Calculated properties

* HfGe2SiO8 (Cmm2): PET-OMat-S (machine-learned potential) (remark: without LO-TO splitting) maximum zone-center phonon frequency (no LO-TO splitting) 833 cm^-1
* Ca4Mn6WO16 (Fmm2): PBE+U cell parameter a 13.49 Å, b lattice parameter 13.52 Å, unit-cell parameter c 9.582 Å
* ferroelectric LiNbO3 (R3c): HSE06@PBE calculated bandgap 5.45 eV; vs observed: optical gap = 3.7 eV (298 K)
* carborundum (SiC) (P63/mmc): r2SCAN+rVV10 cell volume per atom 14.8 A^3/atom; vs observed: SiC (R3m): volume = 10.35 Å³/atom (diffraction)
* barium disulfide (BaS2) (C2/c), sheared by +6.75% between the [100] and [010] axes: AM05 (remark: doubtful) CBM effective mass 0.45 m_e
* ordered Sn0.25Si0.25Ge0.5 (Cm), uniaxial [100] strain of +1%: DFT (LDA) strain energy 0.844 meV atom⁻¹, σ_uniaxial (tensile > 0) 1.188 GPa
* LiAgTa2O6 (R3): r2SCAN0 calculated bandgap 4.64 eV
* BaSrHfGeO6 (F-43m): SCAN CBM effective mass 0.43 m_e
* Hf2SnO6 (P-3m1): r2SCAN+rVV10 CBM effective mass 0.61 m_e
* Ba2Mn3As2O2 (I4/mmm): DFT-PBEsol (remark: not the ground state) cell volume per atom 17.3 A^3/atom
* Ti2MgS4 (Fd-3m), pressurized to 9 GPa: DFT-PBEsol cell volume per atom 17.4 A^3/atom
* RbKRhF6 (F-43m), uniaxial [001] strain of +0.75%: DFT-PBE magnetization M 0.11 μB/atom
* alpha-quartz SiO2 (P3221): non-SCC DFTB (tight binding) cell volume per atom 12.3 A^3/atom; vs observed: volume = 12.56 Å³/atom (298 K, diffraction)
* PbAl2ZrO6 (R32): DFT-PBEsol hole effective mass (harmonic mean over directions) 1.236 m_e
* indium(II) selenide (InSe), 2D form, uniaxially strained in-plane by +0.8%, normal to a shortest lattice vector: DFT-PBEsol ionization potential 5.99 eV
* TiAu (Pm-3m), on the lattice of TiPd: DFT (r2SCAN) magnetization M 0.53 μB/atom
* Ag2Cu3NiSn2 (R3m): DFT-PBE cell volume per atom 16.1 A^3/atom
* Ga3Al3As2PSb3 (P31m), P31m ordered phase, 33% dissimilar pairs: SCAN (remark: doubtful: it includes the strain energy of another functional's geometry) relative energy taking the P31m atomic ordering with 67% unlike-species pairs as zero 2.124 meV atom⁻¹
* Co6CuAl (P4/mmm): DFT-PBEsol density of states N(E) averaged over approximately EF ± 0.2 eV 1.364 states/eV per atom, spin polarisation near the Fermi level -78.81 %, largest atomic spin magnetic moment 1.628 μ_B
* MnCoAlSi (F-43m), uniaxial [111] strain of -0.75%: DFT-PBE (remark: doubtful) density of states N(E) averaged over approximately EF ± 0.2 eV 0.737 states/eV per atom
* Ruddlesden-Popper Sr2ZrO4: DFT (r2SCAN) cell parameter a 4.123 Å, unit-cell parameter c 12.78 Å, theoretical density 5.051 g cm⁻³, mean distance to the closest neighbouring atom 2.172 Å, smallest first-neighbour distance of strontium 2.401 Å, distance from strontium to the furthest atom in its first coordination sphere 2.401 Å
* NaCuHfSe3 (Pnma), uniaxial [001] strain of +2.4%: DFT-PBEsol distance from selenium to the furthest atom in its first coordination sphere 2.977 Å, average Poisson strain -0.648 %
* Cd3SeTe2 (P3m1): DFT-PBE calculated bandgap 0.25 eV
* ScB2N3 (C2/m): DFT (LDA) (remark: doubtful: it includes the strain energy of another functional's geometry) formation energy -1.49 eV per atom
* C15 MgZn2: r2SCAN+SOC (remark: without LO-TO splitting) maximum zone-center phonon frequency (no LO-TO splitting) 277 cm^-1
* CuPbF6 (P-1), sheared by +1.5% between the [001] and [100] axes: HSEsol largest atomic spin magnetic moment 0.848 μ_B
* rutile HfO2 (P42/mnm): BLYP cell volume per atom 13.1 A^3/atom; vs observed: HfO2 (P21/c): volume = 11.53 Å³/atom (diffraction)
* γ-tellurium(IV) oxide, biaxially strained by +1.5% in the (001) plane: HSE06@PBE calculated min. direct gap 4.360 eV; vs observed: unstrained TeO2 (alpha-TeO2 (paratellurite), P41212): smallest direct gap = 3.79 eV (powder, diffuse reflectance spectroscopy)
* Fe2Co3Ni3 (P4mm), -2.25% uniaxial strain along [110]: DFT-PBEsol cell volume per atom 10.5 A^3/atom
* ErNiAs (P63/mmc): DFT-PBE cell volume per atom 17.9 A^3/atom
* Li2SbNbS6 (R3): HSE06@PBE calculated bandgap 0.70 eV
* hcp Al (P63/mmc): DFT-PBE density of states at the Fermi level 0.423 states/eV per atom, ΔE vs. FCC 33.29 meV atom⁻¹